orthorhombic Si1 Ti1 (Cmmm), (001)-plane biaxial strain: +3%, cell clamped out of plane / PBEsol / lowest q = 0 optical phonon frequency ν_opt (minus sign if imaginary): 129.5 cm⁻¹
Se1 Sn1, two-dimensional (2D) nanosheet, both in-plane lattice constants changed by +1.5% / r2SCAN (remark: doubtful: it relaxed to a cell whose proportions differ from the given one's by over 8%) / calculated VBM–CBM gap: 1.69 eV
Ir2Cu3Al3 (C2/m) / r2SCAN / volume: 13.1 A^3/atom
anatase TiO2 (I4_1/amd), (100)-plane biaxial strain: -2% / Buckingham (force field) / volume: 11.0 A^3/atom [observed: unstrained TiO2 (I41/amd): volume = 12.01 Å³/atom (diffraction)]
tetragonal Ag1 H4 Na1 Pd1 (P4_2/mmc) / PBE / ρ_calc: 4.870 g/cm3 / mean nearest-neighbor separation: 1.869 Å / cell parameter a: 5.214 Å / c lattice constant: 6.053 Å
trigonal ordered Mg0.5Zn0.5O (P3m1), (10-10)-plane biaxial strain: +2%, cell clamped out of plane / PBE (remark: without LO-TO splitting) / top zone-centre optical mode: 493 cm⁻¹
rhombohedral Al1 Ga2 O6 Sc1 (R3), (0001)-plane biaxial strain: -3%, cell clamped out of plane / PBEsol0 / calculated VBM–CBM gap: 7.39 eV
monoclinic ordered Hf0.25Ti0.75O2 (Cm), (100)-plane biaxial strain: -1% / PET-OMAD-S (machine-learned potential) (remark: doubtful) / strain energy: 1.664 meV/atom / average in-plane stress (tensile positive): -2.116 GPa
orthorhombic C (Cmcm) / GFN1-xTB (tight binding) / lowest q = 0 optical phonon frequency ν_opt (minus sign if imaginary): 234.4 cm⁻¹
ScAlP2 (P3m1) / PET-OMAD-S (machine-learned potential) (remark: without LO-TO splitting) / top zone-centre optical mode: 386 cm⁻¹
tetragonal Cu1 La1 O1 Se1 (P4/nmm), lattice fixed to that of LaCuOTe / r2SCAN / mean nearest-neighbor separation: 2.503 Å / average distance from the Se site to its 4 nearest neighbors: 2.584 Å
NbSbBr (P-6m2), +1% biaxial strain in the (0001) plane / LDA / density of electronic states g(E) within roughly 0.2 eV on either side of the Fermi level: 0.691 states/eV per atom
cubic Au (Fm-3m) / PET-OMat-S (machine-learned potential) / polycrystalline longitudinal elastic wave velocity vl: 2.722 km/s / polycrystalline transverse sound velocity: 0.389 km/s / elastic Debye temperature θD: 50.62 K [observed: longitudinal speed of sound = 3.24 km/s (approximate), transverse speed of sound = 1.2 km/s (approximate), Debye temperature = 165 K (compiled low-temperature limit)]
tetragonal BaTiO3 (P4mm), (001)-plane biaxial strain: +2%, cell clamped out of plane / PBEsol / strain energy: 11.73 meV/atom / average in-plane stress (tensile positive): 7.403 GPa
SnSiO4 (Cc) / PBE / Hill shear modulus: 11.67 GPa / E_VRH: 29.46 GPa / Voigt-Reuss-Hill Poisson ratio ν_VRH: 0.263 / polycrystalline longitudinal elastic wave velocity vl: 3.655 km/s / polycrystalline transverse sound velocity: 2.073 km/s
Ge1 Se1, two-dimensional (2D) nanosheet, both in-plane lattice constants changed by +0.8% / MS2 / strain energy: 0.741 meV/atom / mean in-plane 2D stress (positive = tensile): 0.434 N/m
trigonal Cd1 S6 Zn5 (P3m1), (0001)-plane biaxial strain: +1.5% / MACE-MPA-0 (machine-learned potential) / volume: 21.6 A^3/atom
orthorhombic Al1 Fe2 O9 Sc3 (Cmmm) / PBEsol / net magnetization: 0.15 Bohr magnetons per atom
orthorhombic ordered MoS1.5Se0.5 (Pmn2_1) / GFN1-xTB (tight binding) (remark: doubtful: it relaxed to a cell whose proportions differ from the given one's by over 8%) / total energy with respect to the Pmm2-ordered phase: -1.273 meV/atom
W2MoS5Se, sheet / PBE (remark: doubtful) / ionisation energy: 5.79 eV
ZrSn4S10 (P-3m1), +1.6% biaxial strain in the (0001) plane / PBE+D3(BJ) / calculated VBM–CBM gap: 0.89 eV
hexagonal Ag1 Li5 Te3 (P-62m) / PET-OMAD-S (machine-learned potential) / E_f: -0.66 eV/atom
Ga1 Te1, two-dimensional (2D) nanosheet / PBEsol / EA: 3.82 eV
rhombohedral ordered In0.5GaAl0.5O3 (R3), (0001)-plane biaxial strain: -4.5%, cell clamped out of plane / PBEsol / strain energy: 77.07 meV/atom / average in-plane stress (tensile positive): -29.31 GPa